First-principles data

Within vdW-DF-cx, CaGa₂Si₂O₈ (P-3c1) is found to have a mh* (harmonic average over directions) of 2.734 m₀.
Within MACE-MPA-0 (machine-learned potential), WMo₃N₄ (P-6m2) (-1.5% uniaxial strain parallel to [0001]) is found to have an energy relative to the unstrained structure of 5.332 meV/atom and a uniaxial stress (+ tensile, − compressive) of -11.45 GPa.
B₃PSb₂ (P3m1) ((0001) in-plane biaxial strain of +2%) was studied in PBEsol, where its cell volume per atom equals 16.3 A^3/atom.
ScIn2GaO6 (R3) was studied in SevenNet-l3i5 (machine-learned potential), where its minimum optical phonon frequency ω_min at the Γ point (imaginary modes negative) equals 129.2 cm⁻¹.
TaN (P6₃mc) was studied in r²SCAN, where its cell volume per atom equals 12.9 A^3/atom. Measurements on TaN (P6/mmm) find a volume of 11.31 Å³/atom (diffraction).
Within PBEsol, TiRu2Al (P4/mmm) (+1% uniaxial strain along [001]) is found to have a DOS near EF (about ±0.2 eV) of 0.622 states/eV per atom, an average vF of 3.886 10⁵ m/s, an energy relative to the unstrained structure of 1.275 meV/atom and a uniaxial stress (+ tensile, − compressive) of 3.079 GPa.
SiGe (P6₃/mmc) was studied in GFN1-xTB (tight binding), where its DOS near EF (about ±0.2 eV) equals 0.495 states/eV per atom, its average vF equals 6.308 10⁵ m/s and its ΔE relative to P-6m2 equals 364.4 meV/atom.
Within PET-OMat-S (machine-learned potential), TiTaW₂Co₁₂ (Amm2) is found to have a cell volume per atom of 11.6 A^3/atom.
Within PET-OMAD-S (machine-learned potential), Rb₂SeCl₃I₃ (R3m) (at p = 2 GPa) is found to have a cell volume per atom of 30.6 A^3/atom.
InGaS2 (P-6m2) was studied in PBE+D3(BJ), where its cell volume per atom equals 23.9 A^3/atom.
Within PBEsol, α-Ga₂O₃ (R-3c) is found to have a calculated electronic band gap of 2.70 eV. Experiment gives it a band gap of 5.1 eV (α, corundum).
Within PBEsol, a 2D sheet of PtSe₂ is found to have a calculated min. direct gap of 1.532 eV.